First-principles data

Mg4Fe4Co2AlGe6 (Cmm2) was studied in r2SCAN, where its largest atomic moment equals 2.46 μB, its magnetisation equals 0.00 T and its size of the spin polarisation at Fermi level equals 0.00 %.
HfVFeC (I4mm) was studied in r2SCAN, where its volume equals 13 Å³/atom.
Within the RPA on the spins' coupling (on r2SCAN+U's orbitals), SrCa₃Cr₄O₈ (P4/mmm) is found to have a lead of parallel spins by the RPA of -333 meV per magnetic atom.
Within r2SCAN, Ti₈Cr₄InSn₃ (P4̄3m) is found to have a shear modulus of 54 GPa and a Young's modulus of 139 GPa.
CoPd₅Se₄ (I222) (double counting: fixed, bands: pbesol, kelvin: 600) was studied in PBEsol+DMFT at 600 K with a fixed double counting, where its magnetic ions' share of the states at the poorer edge of the gap by DMFT, taken as 0 if there is no gap or a wide band sets it equals 0.00 %.
Within r2SCAN, Pt₂CuAl (I4/mmm) is found to have a volume of 14 Å³/atom.
Y₄Co₃IO₁₄ (R3̄m) was studied in r2SCAN+U, where its volume equals 12 Å³/atom.
the (101̄) Cu₂NiCl₆ surface (C2/m) was studied in r2SCAN+U, where its surface energy equals 0.1 J/m2.
Within r2SCAN, Cs₄KS₅ (Cm) is found to have an energy of formation of -1.1 eV/atom.
aluminum monofluoride (P3) was studied in r2SCAN, where its volume equals 13 Å³/atom.
Within r2SCAN+rVV10, BaWC₂ (Pnma) is found to have a density of 8.94 g/cm³, an energy above competing phases of 303 meV/atom, a cohesive energy of 6.37 eV/atom and a states at Fermi level of 0.18 per eV per atom.
BaTi₂PdAs₄ (Pbcm) was studied in r2SCAN, where its volume equals 21 Å³/atom.
Within r2SCAN, the (022̄1) CuCr₄VS₈ surface (P3m1) (remark: may be polar) is found to have a surface energy of 0.7 J/m2.
Within G₀W₀@r2SCAN, CaBe(CO3)2 (Pc) is found to have a computed excess of the least direct gap over the band gap by G0W0, before the exciton of 0.00 eV.
LaCu3Ta2Tc2O12 (Pn-3) was studied in r2SCAN+U, where its volume equals 11 Å³/atom.
marcasite LiO2 (Pnnm) was studied in r2SCAN, where its computed least direct gap equals 0.60 eV.
InRuO₄ (P2/c) was studied in r2SCAN, where its energy of formation equals -1.4 eV/atom.
NaSmS2 (R-3m) was studied in r2SCAN, where its shear modulus equals 31 GPa and its Young's modulus equals 76 GPa.
Within r2SCAN, AlHfBO5 (P21/c) is found to have a volume of 10 Å³/atom.
Mg₂Ti₂Se₅ (P1) was studied in r2SCAN+rVV10, where its density equals 4.82 g/cm³, its energy above competing phases equals 49 meV/atom, its cohesive energy equals 4.36 eV/atom and its states at Fermi level equals 0.09 per eV per atom.
BN (F-43m) was studied in r2SCAN, where its computed least direct gap equals 9.58 eV. Measurements on BN (hexagonal (layered), P63/mmc) find a smallest direct gap of 6.42 eV (film, 300 K, photocurrent excitation spectroscopy).
Within r2SCAN+rVV10, CsZr₂F₉ (I4̄2m) is found to have a shear modulus of 17.6 GPa and a Young's modulus of 41.1 GPa.
Th₂HfZr₃Se₆S₆ (Pm) was studied in r2SCAN+rVV10, where its net moment equals 0.0 μB/atom.
Within r2SCAN, the (001) surface of Mn4Ir3Ge (Pmmm) is found to have a surface energy of 1.9 J/m2.